formula  space group  case  measured  theory  remark  result
SrGeSeO6  #149  in the unit cell of SrGeTeO6  -  r2SCAN  -  lowest optical phonon at the zone centre (negative if imaginary) 113.2 cm⁻¹; mean electronic relative permittivity 3.417; long-wavelength refractive index (mean over directions) 1.849; birefringence (extraordinary less ordinary index) -0.215
K2NaNbSe4  #121  -  -  HISS  -  calculated smallest direct gap 2.719 eV; hole mass (harmonic mean over directions) 0.854 m_e
Fe8Ga2AlZn  #2  -  -  r2SCAN  -  formation energy -0.13 eV per atom
Zr2Mg3Ge  #25  -  -  PBEsol  -  density of states within about 0.2 eV of the Fermi level 0.628 states/eV per atom
BaAu2PbTe4  #23  in the unit cell of BaAu2GeTe4  -  HSE06  without LO-TO splitting  highest zone-center phonon 187 cm⁻¹
Ga3AlPSb3  R3m  -  -  HSE06  -  volume 26.8 Å³ per atom
MgZnS2  #156  ε_biax = +2.4% in the (0001) plane  -  r2SCAN  -  volume 21.7 Å³ per atom
AgCuIn2Te4  #121  -  -  r2SCAN  -  calculated band gap 0.21 eV
SnGeO4  I-4m2  -  -  PBEsol  -  volume 12.1 Å³ per atom
cubic AlSb  -  ε_biax = +2.4% in the (110) plane  unstrained AlSb (F-43m): smallest direct gap = 2.22 eV (300 K, optical)  TASK  -  calculated smallest direct gap 2.376 eV
BiGaO3  #8  pressurized to 12 GPa  -  PBEsol  -  lowest optical phonon at the zone centre (negative if imaginary) 59.07 cm⁻¹; mean electronic relative permittivity 6.156; long-wavelength refractive index (mean over directions) 2.481
Sr2CoO2Cl2  I4/mmm  -  -  r²SCAN+rVV10  -  density of states within about 0.2 eV of the Fermi level 0.089 states/eV per atom; spin polarisation near the Fermi level -33.26 %; largest spin moment on one atom 2.368 μB
BeCdHgTe3  Cm  -  -  HSE06  -  calculated smallest direct gap 1.479 eV
cubic MgO2  -  -  MgO2 (Pa-3): optical gap = 4.41 eV (nanostructure, UV-Vis absorption)  HSE06  -  calculated smallest direct gap 6.690 eV
ZnTe  P6422  -  ZnTe (zincblende, F-43m): formation enthalpy = -120.5 kJ/mol (298 K)  LDA  -  formation energy -0.27 eV per atom
PdF4  #43  ε_biax = +2.4% in the (001) plane  -  r²SCAN+D3(BJ)-ATM  doubtful  mean electronic relative permittivity 4.158; long-wavelength refractive index (mean over directions) 2.039
BaZnOTe  #186  -  -  PBEsol  without LO-TO splitting  highest zone-center phonon 560 cm⁻¹
HfZrCSe  #160  -  -  HSE06  -  formation energy -1.36 eV per atom
In3Ga2P2Sb3  #160  -1% uniaxial deformation along [0001]  -  r2SCAN  without LO-TO splitting  highest zone-center phonon 323 cm⁻¹
AuIn  #221  -  -  r2SCAN  -  density 12.54 g/cm³; mean distance to the nearest neighbour 2.993 Å; lattice constant a 3.456 Å; mean distance from the Au site to its 8 nearest neighbours 2.993 Å
SiP  #12  +1.5% uniaxial deformation along [010]  unstrained SiP (Cmc21): highest zone-centre phonon = 554 cm⁻¹ (polarised Raman)  HSE06+D3(BJ)  without LO-TO splitting  highest zone-center phonon 571 cm⁻¹
AgSnF6  #2  ε_biax = -1.5% in the (001) plane  -  r2SCAN  without LO-TO splitting  highest zone-center phonon 599 cm⁻¹
GaAl6P7  #160  in the unit cell of GaAl6As7  -  HSE06  -  calculated band gap 2.42 eV
Fe4HfSi3  #123  ε_biax = -1% in the (001) plane  -  HSE06  doubtful  calculated smallest direct gap 0.650 eV